DFT results

Pb2CdO2Cl2 (C2/m) was studied in HSE, where its calculated band gap equals 3.6 eV. Within HSE, Tl$_{2}$PbTe$_{2}$ (#166) is found to have a calculated band gap of 0.6 eV. Within HSE, HfTiO4 (Pnc2) is found to have a calculated band gap of 4.9 eV. When HfTiO4 (orthorhombic, Pbcn) is measured, the optical gap is 3.42 eV (film, annealed, indirect allowed transition, XPS Hf:Ti 0.38:0.62, optical absorption). wurtzite-derived Mg$_{2}$SbN$_{3}$ was studied in r2SCAN+rVV10, where its calculated band gap equals 2.0 eV. Within HSE, sodium disilicate (Na$_{2}$Si$_{2}$O$_{5}$) (#5) is found to have a calculated band gap of 5.8 eV. Within r²SCAN, KMn3CuP3 (P4/nmm) is found to have a calculated band gap of 0.0 eV. Within r2SCAN+D3, NaSb$_{3}$F$_{10}$ (#8) is found to have a calculated band gap of 4.7 eV. Measurements on NaSb3F10 (P63) find an optical gap of 5.0 eV (at an unstated temperature). Within HSE, LiNdS$_{2}$ (#166) (remark: 4f levels left out) is found to have a calculated band gap of 2.5 eV. Within r2SCAN+D3, (SOCl$_{2}$)$_{2}$(Cl$_{2}$) (#13) is found to have a calculated band gap of 3.1 eV. Ra$_{2}$AcBiO$_{6}$ (#12) was studied in HSE, where its calculated band gap equals 3.4 eV. cubic strontium hafnate (#221) was studied in HSE, where its calculated band gap equals 5.4 eV. As measured, SrHfO3 (Pm-3m) has a band gap of 6.1 eV (cubic perovskite). KVBr$_{3}$ (#176) was studied in r²SCAN, where its calculated band gap equals 2.5 eV.